DFT results

Calculations on ordered BeHg2Te2.5Se0.5 (space group Cm) with PBEsol yield a frequency of the highest optical mode at Γ in the computed cell of 472.3 cm-1 and an enthalpy of mixing ΔH_mix from the Cmc21 end members BeHg2Te3 and BeHg2Se3 of 0.621 meV atom⁻¹. With PBEsol, we obtain for ZnHfN2 (space group I4_1/amd) (remark: without LO-TO splitting) a top zone-centre optical mode of 574 cm-1. Calculations on lithium nitride (space group Pm-3m) (-1% axial strain in the [001] direction) with DD-r2SCANH yield a computed band gap Eg of 2.25 eV. In experiments on unstrained Li3N (hexagonal alpha-Li3N, P6/mmm), the band gap is 2.18 eV (single crystal, optical measurement). Calculations on Ga4AlN4As (space group I-4m2) (under 10 GPa) with HSE12 yield a computed band gap Eg of 0.00 eV.